Within r²SCAN, CrFePt₂ [P4/mmm] (remark: doubtful: it includes the strain energy of another functional's geometry) is found to have an enthalpy of formation of -0.31 eV/atom.
monoclinic ZrSnS$_{2}$Se$_{2}$ [Pm, monoclinic] (+3.6% biaxial strain in the (100) plane, other dimensions held) was studied in PBE+D3(BJ), where its average nearest-neighbour interatomic distance equals 2.594 angstrom, its d$_{min}$(Se–first shell) equals 2.652 angstrom and its longest Se bond length in the first coordination shell equals 2.841 angstrom.
Experimentally, InSe (P63/mmc) has a highest zone-centre phonon of 227 cm⁻¹ (micro-Raman at room temperature). β-InSe was studied in MACE-MPA-0+D3(BJ) (machine-learned potential) (remark: without LO-TO splitting), where its highest optical phonon frequency at Γ equals 222 cm⁻¹.
Measurements on unstrained Cu2CoSiS4 (I-42m) find a volume of 17.87 Å³/atom (diffraction). stannite-type Cu₂CoSiS₄ ((001) biaxial strain, ε = +0.8%) was studied in r²SCAN, where its volume per atom equals 17.6 Å³ per atom.
Within DFT-LDA, tetragonal ordered Cs$_{0.5}$Li$_{0.5}$CuBr$_{3}$ [I$\bar{4}$m2, tetragonal] (at 1.5 GPa) is found to have a volume per atom of 24.1 Å³ per atom.
cubic MnPdNiIn intermetallic [F$\bar{4}$3m, cubic] was studied in PET-OMat-S (machine-learned potential), where its lowest zone-centre optic mode frequency (negative when imaginary) equals 116.7 cm⁻¹.
In3Ga2P3As2 [R3m] was studied in GGA-PBEsol, where its volume per atom equals 24.3 Å³ per atom.
Within PBE+U, a 2D sheet of NiClI (remark: doubtful) is found to have an ionization potential of 5.58 eV.